GFN1-xTB (tight binding) gives B1 In3 N4 in P-43m (remark: without LO-TO splitting) a maximum zone-center phonon frequency (no LO-TO splitting) of 661 1/cm.
MACE-MPA-0 (machine-learned potential) gives 1T-PdSe2 in P-3m1 (-2% uniaxial strain along [0001]) (remark: without LO-TO splitting) a maximum zone-center phonon frequency (no LO-TO splitting) of 192 1/cm. Experiment gives unstrained PdSe2 (orthorhombic puckered pentagonal layered, Pbca) a highest zone-centre phonon of 271.5 cm⁻¹ (300 K, Raman).
HISS predicts that Ga1 Ta3 in P4/mmm (remark: without LO-TO splitting) has a maximum zone-center phonon frequency (no LO-TO splitting) of 209 1/cm.
DFT-PBEsol predicts that ordered Cd<sub>0.5</sub>Mg<sub>0.5</sub>Se<sub>0.25</sub>Te<sub>0.75</sub> in Pmm2 (remark: without LO-TO splitting) has a maximum zone-center phonon frequency (no LO-TO splitting) of 272 1/cm.
DFT-PBEsol predicts that Cl6 Sr1 Th1 in R-3 (+2.25% [11-20]/[0001] shear strain) (remark: without LO-TO splitting) has a maximum zone-center phonon frequency (no LO-TO splitting) of 302 1/cm.
DFT-PBEsol predicts that ordered NaGa<sub>0.5</sub>Al<sub>0.5</sub>O<sub>2</sub> in I-4 (remark: without LO-TO splitting) has a maximum zone-center phonon frequency (no LO-TO splitting) of 750 1/cm.
SevenNet-0 (machine-learned potential) gives K1 Li2 P1 S4 in I-42m (in the unit cell of KLi<sub>2</sub>AsS<sub>4</sub>) (remark: without LO-TO splitting) a maximum zone-center phonon frequency (no LO-TO splitting) of 441 1/cm.
SevenNet-l3i5 (machine-learned potential) predicts that Cu1 Nb3 Ru4 in I4/mmm (-1.2% biaxial strain parallel to (001)) (remark: without LO-TO splitting) has a maximum zone-center phonon frequency (no LO-TO splitting) of 222 1/cm.
optB88-vdW gives CsCl-type PdLi in Pm-3m (remark: without LO-TO splitting) a maximum zone-center phonon frequency (no LO-TO splitting) of 371 1/cm.
DFT-HSE06 gives Lu2AsBi in R-3m (+2.4% biaxial strain in the (0001) plane) (remark: without LO-TO splitting) a maximum zone-center phonon frequency (no LO-TO splitting) of 154 1/cm.
DFT-PBEsol predicts that C1 N5 Nb5 Ru1 in P3m1 (remark: without LO-TO splitting) has a maximum zone-center phonon frequency (no LO-TO splitting) of 685 1/cm.
DFT-PBEsol gives Mo2 Ti1 in Fd-3m (remark: without LO-TO splitting) a maximum zone-center phonon frequency (no LO-TO splitting) of 372 1/cm.
HSEsol predicts that LiB (lithium monoboride) in P6<sub>3</sub>/mmc (remark: without LO-TO splitting) has a maximum zone-center phonon frequency (no LO-TO splitting) of 1414 1/cm.
DFT-HSE06 gives δ′-niobium nitride in P6<sub>3</sub>/mmc (-0.5% biaxial strain parallel to (11-20)) (remark: without LO-TO splitting) a maximum zone-center phonon frequency (no LO-TO splitting) of 702 1/cm.
optB88-vdW gives ordered WSe<sub>1.5</sub>Te<sub>0.5</sub> in P3m1 ((0001) plane strained biaxially by +3%, remaining dimensions unchanged) (remark: without LO-TO splitting) a maximum zone-center phonon frequency (no LO-TO splitting) of 276 1/cm.
DFT-PBEsol predicts that Ir1 Ni3 Rh5 in P31m (in the unit cell of Co<sub>5</sub>IrNi<sub>3</sub>) (remark: without LO-TO splitting) has a maximum zone-center phonon frequency (no LO-TO splitting) of 358 1/cm.